r2SCANh gives monoclinic Ca₂ScSbO₆ [#12] a calculated direct gap E_g^dir of 5.40 eV and a density of 4.67 g/cm^3. DFT-HSE06 gives rhombohedral CuMgScS₃ [#160] a V/N of 18.3 Å3/atom. In the lab, MnO (Fm-3m) shows a volume of 10.97 Å³/atom (diffraction). DFT-HSE06 gives MnO [Cmc21] a V/N of 13.1 Å3/atom. r2SCAN+U gives monoclinic CuMn₂F₆ [#14] a maximum on-site magnetic moment of 4.21 Bohr magnetons, a magnetization of 0.00 T and a magnetic energy difference ΔE = E_other − E_FM (lowest-energy other order) of -38.9 meV per magnetic atom. DFT-r2SCAN predicts that triclinic CeP₅O₁₄ has a ΔE_f of -2.52 eV per atom. r2SCAN+rVV10 gives SnOsS [P21/c] a density of 10.36 g/cm^3, an energy relative to competing phases of 227 meV per atom and a cohesive energy of the solid of 5.17 eV per atom. DFT-PBE gives monoclinic CsAsF₄ [#4] a net magnetization of 0.00 μ_B/atom. r2SCAN+rVV10 gives hexagonal Rb₂W₃Mo₃Te₆ [#174] a bulk elastic modulus of 35 GPa. DFT-r2SCAN gives cubic CaNi₄In [#216] (no spin) a ΔE_f of -0.17 eV per atom. r2SCAN+U predicts that monoclinic TbMnWO₆ [#14] has a V/N of 11.7 Å3/atom. DFT-HSE06 predicts that rhombohedral Ba₂ScNbO₆ [#166] has a calculated E_g of 3.78 eV. r2SCAN+U predicts that triclinic FeSiO₃ [#2] has a net magnetization of 0.00 μ_B/atom. DFT-PBE gives LiCaAuSn [F-43m] a calculated E_g of 0.00 eV. DFT-HSE06 predicts that LiMg4GaO6 [C2/m] has a calculated direct gap E_g^dir of 6.18 eV, a density of 4.10 g/cm^3 and an energy relative to competing phases of 19 meV per atom. r2SCAN+U predicts that KPbVO4 [Cmcm] (no spin) has a density of 5.12 g/cm^3. G₀W₀@r2SCAN (with r2SCAN's spin-orbit coupling added) predicts that orthorhombic Rb₂LiTaO₄ [#36] has a calculated minimum direct band gap (G0W0+SOC) of 6.55 eV and a calculated difference between the direct and fundamental band gaps (G0W0+SOC) of 0.05 eV. DFT-r2SCAN gives orthorhombic LaCrS₃ [#62] a maximum on-site magnetic moment of 2.72 Bohr magnetons, a magnetization of 0.00 T and a magnetic energy difference ΔE = E_other − E_FM (lowest-energy other order) of -3.9 meV per magnetic atom. As measured, Ru2FeSn (Fm-3m) has a saturation moment per atom of 0.825 μB (Heusler, 77 K, in a field of 7 kOe). DFT-r2SCAN predicts that Ru2FeSn [Fm-3m] has a net magnetization of 1.09 μ_B/atom. a learned potential, quasi-harmonic to first order, on a structure that the potential relaxed and DFT didn't predicts that Zr3In [Pm-3m] has an orientationally averaged coefficient of linear thermal expansion α at 300 K from a machine-learned interatomic potential of 8.5 ppm/K, a MLIP-predicted mean CLTE, 300 K to 1000 K of 8.8 ppm/K, a mean Grüneisen constant at 300 K using a machine-learned force field of 1.46, a thermal pressure coefficient at 300 K from a machine-learning potential of 2.65 MPa/K, an a-axis CTE at 300 K (MLIP) of 8.5 ppm/K and a coefficient of thermal expansion in the b direction at 300 K calculated with a machine learning interatomic potential of 8.5 ppm/K. DFT-r2SCAN gives monoclinic Eu₂Pt₂In [#15] a shear modulus μ of 30 GPa and a Young's modulus of 79 GPa. r2SCAN+U gives trigonal Co₂TeO₆ [#149] a ΔE_f of -1.12 eV per atom. DFT-r2SCAN predicts that monoclinic Re₂Al₃Si [#5] (no spin) has a calculated E_g of 0.00 eV. r2SCAN+rVV10 predicts that Fr2ScBr5 [P4/mmm] has a V/N of 40.2 Å3/atom. DFT-PBE predicts that triclinic Mg₆As₂O₁₁ [#2] has a density of 3.72 g/cm^3 and a cohesive energy of the solid of 4.71 eV per atom. Experimentally, LaCu2Sn2 (P4/nmm) has a volume of 20.94 Å³/atom (diffraction). DFT-r2SCAN predicts that tetragonal LaCu₂Sn₂ [#129] has a V/N of 21.5 Å3/atom. DFT-r2SCAN predicts that orthorhombic PdPtS₂ [#53] has a V/N of 18.8 Å3/atom. DFT-r2SCAN gives triclinic AgNbF₇ [#1] a ΔE_f of -2.63 eV per atom. r2SCAN+U gives Mn2TeO6 [P2] a net magnetization of 0.89 μ_B/atom. r2SCAN+rVV10 gives tetragonal Li₈Mn₂ON₄ [#87] a ΔE_f of -0.91 eV per atom. r2SCAN+D4 gives monoclinic Cd(OH)₂·H₂O [#8] a V/N of 8.8 Å3/atom. In the lab, ScTe (hexagonal, P63/mmc) shows a density of 5.65 g/cm³ (298 K). DFT-PBE predicts that hexagonal ScTe [#194] has a density of 5.62 g/cm^3, an energy relative to competing phases of 14 meV per atom, a cohesive energy of the solid of 4.43 eV per atom and a DOS(E_F) of 0.58 per eV per atom. DFT-PBE gives orthorhombic CuTa₂O₆ [#71] a ΔE_f of -2.29 eV per atom.